Simulation summary

compound & space group & method & calculated bandgap energy [eV] & experiment \\
\hline
half-Heusler RhSbTi & - & GW (G0W0 from r2SCAN) & 1.1 & - \\
monoclinic CrGeS$_3$ & P2$_1$/m & HSE06 & 0.4 & - \\
triclinic IrO$_6$Pb$_2$Tl$_2$ & P$\bar{1}$ & HSE06 & 0.7 & - \\
triclinic As$_2$F$_{14}$H$_2$Hg & P$\bar{1}$ & HSE06 & 6.0 & - \\
inverse spinel Mg$_2$O$_4$Ti & Imma & HSE06 & 4.4 & - \\
SrMg30ZnO32 & P4/mmm & HSE06 & 5.7 & - \\
trigonal AsCl$_6$KMn & P312 & HSE06 & 4.4 & - \\
orthorhombic P$_3$Rb$_4$ & Cmcm & HSE06 & 0.8 & - \\
tetragonal Au$_2$Pt & I4/mmm & HSE06 & 0.0 & - \\
Na2HgCl4 & Cmmm & HSE06 & 3.7 & - \\
orthorhombic Ca$_3$GeO & Pnma & r2SCAN & 0.4 & Ca3GeO (Imma): optical gap = 0.8 eV (from a Tauc plot for a direct gap, at room temperature, by diffuse reflectance, on a pressed powder) \\
Li(NH3)At & P21 & HSE06 & 4.2 & - \\
S & P3121 & HSE06 & 2.9 & S (Fddd): band gap = 2.6 eV (300 K) \\
triclinic C$_{15}$H$_{15}$FN$_4$O$_2$S$_2$ & P$\bar{1}$ & HSE06 & 3.7 & - \\
BaBiSe3 & C2/m & HSE06 & 1.4 & BaBiSe3 (orthorhombic BaBiSe3 type, P212121): band gap = 0.9 eV (powder, 300 K, diffuse reflectance) \\
orthorhombic Ag$_2$S$_6$TeV$_3$ & Amm2 & HSE06 & 0.3 & - \\
orthorhombic Ag$_2$Cs$_2$Te$_4$Ti & C222 & r2SCAN+rVV10 & 1.2 & - \\
orthorhombic B$_4$CaH$_{20}$N$_2$ & Aea2 & HSE06 & 7.1 & - \\
rhombohedral Br$_4$EuPb & R$\bar{3}$m & HSE06 & 1.8 & - \\
monoclinic Ca$_2$Ni$_3$O$_8$ & C2/m & GW (G0W0 from r2SCAN) & 2.0 & - \\
rhombohedral AmLi$_3$MnN$_3$ & R$\bar{3}$ & HSE06 & 0.6 & - \\
trigonal CsMoO$_8$S$_2$ & P$\bar{3}$ & HSE06 & 4.0 & - \\
monoclinic Na$_2$Np$_3$RbS$_8$ & Cm & HSE06 & 1.3 & - \\
rhombohedral Ba$_2$CaF$_{12}$Mg$_3$ & R$\bar{3}$m & HSE06 & 8.9 & - \\